First-principles data

Mg2Al2Se5 (magnesium aluminum selenide) in P-3m1, two-dimensional structure, N = 2 layers / rev-vdW-DF2 / electron affinity (EA) 3.90 eV
SrGe2As2, two-dimensional structure / HSE / electron affinity (EA) 3.42 eV
Hf2TiSe3Te3 in P3m1, neutral tellurium-site vacancy (VTe) (site 1 of 3), 36-atom supercell, elemental reference states / rVV10 / ΔE_f 2.88 eV
Ga3AlSeTe5 in Cm, (010) slab, 6.2 Å thick / r²SCAN / calculated E_g^dir 1.418 eV
intermetallic Mg2NbIr in F-43m / r²SCAN / m_e* 0.24 m₀
HfSiGe5C7 in Cm / PET-OMAD-S (machine-learned potential) / bulk elastic modulus 174 GPa
germanium diiodide in P63mc, two-dimensional structure, N = 2 layers / HSE / calculated band gap 2.72 eV; vs measured: bulk GeI2 (P-3m1): band gap 2.59 eV (optical measurement)
Mg4PdAg2 in R-3m / OFR2 / density of states within about 0.4 eV of the Fermi energy 0.328 states/eV per atom
orthorhombic perovskite barium metaplumbate, neutral copper interstitial (Cu_i), 30-atom supercell, elemental reference states / r²SCAN / ΔE_f 1.75 eV
intermetallic LaRh2Cu4 in I4/mmm, neutral lanthanum-site vacancy (VLa), 28-atom supercell, elemental reference states / GGA-PBEsol / ΔE_f 3.55 eV
intermetallic Mg2Pd2Ga3 in C2/m / WC / density of states within about 0.2 eV of the Fermi energy 0.264 states/eV per atom
LaScNi10 in Pmmm, neutral Ni vacancy (site 5 of 5), 24-atom cell / r²SCAN+rVV10 / density of states within about 0.4 eV of the Fermi energy 0.923 states/eV per atom / DOS spin polarization near E_F -51.51 % / total spin moment per cell 7.152 μ_B / largest on-site spin moment 0.593 μ_B
KIrS2 (potassium iridium sulfide) in R-3m, neutral potassium-site vacancy (VK), supercell of 28 atoms / GGA-PBEsol / calculated largest energy gap near the Fermi level 1.188 eV / calculated E_LUMO − E_HOMO 0.000 eV
TaMoS4 (tantalum molybdenum sulfide) in Pmma, two-dimensional structure, 1 layer thick / HSE06+D3(BJ) / density of states within about 0.2 eV of the Fermi energy 0.264 states/eV per atom
Fe2As2TeSe in P-1 / r²SCAN / mixing enthalpy with respect to P21/c FeAsTe and P21/c FeAsSe 18.82 meV/atom
BaCaBiBr in R-3m, (10-11) surface, 13.5 Å film / HISS / calculated band gap 2.27 eV
Zr3Pd5 in P4/mmm / r²SCAN / volume per atom 17.6 Å3/atom
TiIrZn2 in P21/m, (010) surface, 8.5 Å film / r²SCAN / surface energy σ 1.76 J/m^2
YCu4P2 in P42/mnm, neutral Cu-on-Y antisite, 28-atom cell / N12 / density of states within about 0.4 eV of the Fermi energy 0.231 states/eV per atom
intermetallic Mn3Fe in P63/mmc, (0001) slab, 11.7 Å thick / HSE / density of states within about 0.2 eV of the Fermi energy 0.554 states/eV per atom
Al2AsSb in C2/m / HSE12s / density of states within about 0.4 eV of the Fermi energy 0.317 states/eV per atom
intermetallic Ti3AuAl2 in P4/mmm / EAM (force field) / bulk elastic modulus 66 GPa
PdAu2Sn3 in R-3c / SOGGA / density of states within about 0.4 eV of the Fermi energy 0.361 states/eV per atom
intermetallic ScZn2Ga2 in I4/mmm, (100) slab, 3.9 Å thick / r²SCAN+rVV10 / workfunction 4.12 eV
Pd13Te3 (palladium telluride) in Fd-3m, nickel-on-palladium substitution (NiPd) (next to 1 Te), 1 in every 26 substituted / r²SCAN / density of states within about 0.4 eV of the Fermi energy 0.601 states/eV per atom
intermetallic Nb3Ru4Ga in R-3m / LAK / density of states within about 0.4 eV of the Fermi energy 0.887 states/eV per atom
FeCu4Se4 (iron copper selenide) in I-42m / GGA-PBEsol / density of states within about 0.4 eV of the Fermi energy 0.436 states/eV per atom / DOS spin polarization near E_F 23.09 % / largest on-site spin moment 2.974 μ_B
Si2CGe in Cm, (010) slab, 8.3 Å thick / r²SCAN / electron affinity (EA) 4.36 eV
FeAl3Si2 in I4cm, Mn substituting for Fe, 1 in 4 / r²SCAN / density of states within about 0.4 eV of the Fermi energy 0.243 states/eV per atom
Hf2Zr2C3O in R-3m, neutral C vacancy (next to 6 Hf), 32-atom cell, from the pure elements / GGA-PBEsol / ΔE_f 1.35 eV
RhZnSb (rhodium zinc antimonide) in F-43m, (110) slab, 17.1 Å thick / GGA-PBEsol / density of states within about 0.2 eV of the Fermi energy 0.580 states/eV per atom
In2PSb in P3m1, neutral indium-site vacancy (VIn) (site 5 of 6), 36-atom supercell, elemental reference states / r²SCAN+D3(BJ) (remark: doubtful: it includes the strain energy of another functional's geometry) / ΔE_f 2.00 eV